Simulation summary

compound & space group & experiment & theory & remark & formation energy per atom [eV/atom] \\
\hline
M-YNbO$_{4}$ & - & - & DFT-PBEsol & - & -3.30 \\
Zr$_{3}$Ta$_{3}$Mo$_{2}$Si$_{4}$ & Amm2 & - & revPBE & doubtful: it includes the strain energy of another functional's geometry & -0.52 \\
W$_{4}$GaSe$_{8}$ & F-43m & - & DFT (LDA) & doubtful: it includes the strain energy of another functional's geometry & -0.46 \\
L12 Ni3Fe & Pm-3m & - & DFT (LDA) & - & -0.07 \\
TiVCo$_{2}$Si$_{2}$ & Pmc2$_{1}$ & - & DFT-PBE & - & -0.71 \\
Zn$_{6}$S$_{5}$Se & P3m1 & - & DFT-PBE & doubtful: it includes the strain energy of another functional's geometry & -0.79 \\
ScAlN$_{2}$ & P3m1 & - & PET-OMat-S (machine-learned potential) & - & -1.50 \\
SbNbH8 & Cmmm & - & PET-MAD-S 1.6 (machine-learned potential) & doubtful: it includes the strain energy of another functional's geometry & 0.40 \\
Zn5Sn7 & I4mm & - & vdW-DF & - & 0.16 \\
Pt$_{2}$Si & Pnma & Pt2Si (I4/mmm): formation enthalpy = -190 kJ/mol (298.15 K, calorimetry) & r²SCAN+rVV10 & doubtful: it includes the strain energy of another functional's geometry & -0.65 \\
K$_{3}$Au$_{3}$Bi$_{2}$ & P-6m2 & - & DFT-PBEsol & - & 0.00 \\
zinkosite (ZnSO$_{4}$) & - & formation enthalpy = -983 kJ/mol, or -1.698 eV/atom (powder, standard thermochemical table) & DFT-PBE & - & -1.40 \\
Mg$_{5}$MnSe$_{2}$Te$_{4}$ & Cm & - & MACE-MPA-0 (machine-learned potential) & - & -0.89 \\
LiOsSn$_{2}$O$_{6}$ & Fm-3m & - & MACE-MPA-0 (machine-learned potential) & - & -1.27 \\
NaCu4Se3 & P4/mmm & - & revPBE & - & -0.28 \\
HfTiNb$_{2}$N$_{4}$ & P2/m & - & rev-vdW-DF2 & - & -1.66 \\